r2SCAN predicts that KNiSnO4 [C2/m] has a net magnetization of 0.00 μB per atom.

r2SCAN gives monoclinic CsCoS2 [C2/c] a site magnetic moment (max.) of 2.26 Bohr magnetons, a saturation magnetisation μ_0M_s of 0.06 T, an absolute value of the spin polarization at EF of 1 % and an energy of the lowest non-ferromagnetic order relative to the ferromagnetic state of -63 meV per magnetic atom.

r2SCAN predicts that trigonal Zr3Ta5V16 [P3m1] (remark: the magnetic order is undecided) has a net magnetization of 0.01 μB per atom.

r2SCAN+rVV10 gives hexagonal LiU3Sb5 [P6_3/mcm] a calculated band gap of 0.00 eV.

r2SCAN predicts that D0a NbNi3 has an atomic volume of 12.0 Å³ per atom. As measured, it has a volume of 12.44 Å³/atom (diffraction).

r2SCAN predicts that LaVOTe2 [C2/m] has a crystallographic density Dx of 6.64 g/cc, a formation energy ΔEcp relative to the most competing phases of 58 meV atom⁻¹, a cohesive energy of 5.08 eV atom⁻¹ and a total density of states (TDOS) at EF of 0.38 per eV per atom.

r2SCAN gives monoclinic CaGeSiO5 [C2/c] an atomic volume of 10.8 Å³ per atom.

DD-r2SCANH with spin-orbit coupling predicts that I-Cu2MoS4 [I-42m] has a calculated band gap of 2.07 eV.

r2SCAN gives orthorhombic TaNiBe [Cmcm] a crystallographic density Dx of 11.49 g/cc, a cohesive energy of 5.76 eV atom⁻¹ and a total density of states (TDOS) at EF of 0.674 per eV per atom.

r2SCAN predicts that tetragonal RbNaAu [P4/nmm] has a crystallographic density Dx of 4.97 g/cc, a formation energy ΔEcp relative to the most competing phases of 26 meV atom⁻¹, a cohesive energy of 1.97 eV atom⁻¹ and a total density of states (TDOS) at EF of 0.69 per eV per atom.

r2SCAN predicts that orthorhombic Cs2Co2O5 [Cccm] has a crystallographic density Dx of 4.19 g/cc, a formation energy ΔEcp relative to the most competing phases of 91 meV atom⁻¹ and a cohesive energy of 4.09 eV atom⁻¹.

r2SCAN gives perovskite CdVO3 [Pnma] a site magnetic moment (max.) of 0.84 Bohr magnetons, a saturation magnetisation μ_0M_s of 0.22 T, an absolute value of the spin polarization at EF of 100 % and an energy of the lowest non-ferromagnetic order relative to the ferromagnetic state of 4.9 meV per magnetic atom.

r2SCAN gives hexagonal UAl3C3 [P6_3/mmc] (remark: the magnetic order is undecided) a site magnetic moment (max.) of 1.94 Bohr magnetons, a saturation magnetisation μ_0M_s of 0.00 T, an absolute value of the spin polarization at EF of 0.0 % and an energy of the lowest non-ferromagnetic order relative to the ferromagnetic state of -1 meV per magnetic atom.

r2SCAN gives hexagonal LiCaP [P6_3/mmc] a crystallographic density Dx of 2.24 g/cc, a formation energy ΔEcp relative to the most competing phases of 25 meV atom⁻¹ and a cohesive energy of 3.52 eV atom⁻¹.

r2SCAN gives monoclinic V4C2N [P2_1/m] a net magnetization of 0.00 μB per atom.

r2SCAN+U predicts that triclinic Na2NiGaO4 [P-1] has a calculated direct band gap of 1.00 eV.

r2SCAN+U predicts that FeAl3O6 [R32] has a modulus of rigidity of 138 GPa and a modulus of elasticity of 349 GPa.

HSE06 predicts that trigonal LaThO2N [P3m1] has a calculated direct band gap of 3.80 eV, a crystallographic density Dx of 8.59 g/cc and a formation energy ΔEcp relative to the most competing phases of 42 meV atom⁻¹.

r2SCAN gives tetragonal Ce2Ir2In [P4/mbm] an atomic volume of 21.8 Å³ per atom.

r2SCAN+U gives orthorhombic NiIn2GaO6 [Amm2] a site magnetic moment (max.) of 1.16 Bohr magnetons, a saturation magnetisation μ_0M_s of 0.00 T and an energy of the lowest non-ferromagnetic order relative to the ferromagnetic state of -80.9 meV per magnetic atom.

r2SCAN predicts that monoclinic Cs4Pb2Sn3 [P2_1] has a crystallographic density Dx of 4.89 g/cc, a formation energy ΔEcp relative to the most competing phases of 52 meV atom⁻¹ and a cohesive energy of 2.36 eV atom⁻¹.

HSE06 gives HgO [I4/m] a calculated band gap of 2.03 eV. Experimentally, HgO (montroydite, Pnma) has a band gap of 1.9 eV.

HSE06 predicts that antifluorite disodium telluride has a calculated direct band gap of 2.93 eV.

HSE06 predicts that hexagonal CsI (caesium iodide) [P6_3/mmc] has an atomic volume of 59.7 Å³ per atom. Measurements on CsI (Pm-3m) find a volume of 47.62 Å³/atom (diffraction).